Calculations on the strontium magnesium tungsten oxide Sr2MgWO6 (#87) (-1% biaxial strain in the (001) plane) with DFT (PBE) yield a lowest Γ-point phonon frequency excluding acoustic modes (imaginary reported as negative) of 47.67 cm⁻¹, an average electronic part of the relative permittivity of 4.350, a long-wavelength refractive index n∞ averaged over polarisation directions of 2.086 and a ne − no of 0.018. With DFT (PBEsol), we obtain for the ruthenium cobalt silicide RuCoSi4 (#166) a V/N of 13.6 Å³ per atom. Calculations on Hf3TaSe7Te (#156) (-3% uniaxial strain along [0001]) with rVV10 yield a strain averaged over the two transverse directions of 0.431 %. With DFT (PBE), we obtain for the indium sulfide InS (#58) (+3.6% biaxial strain in the (100) plane) a V/N of 26.0 Å³ per atom. As measured, unstrained InS (Pnnm) has a volume of 23.29 Å³/atom (diffraction).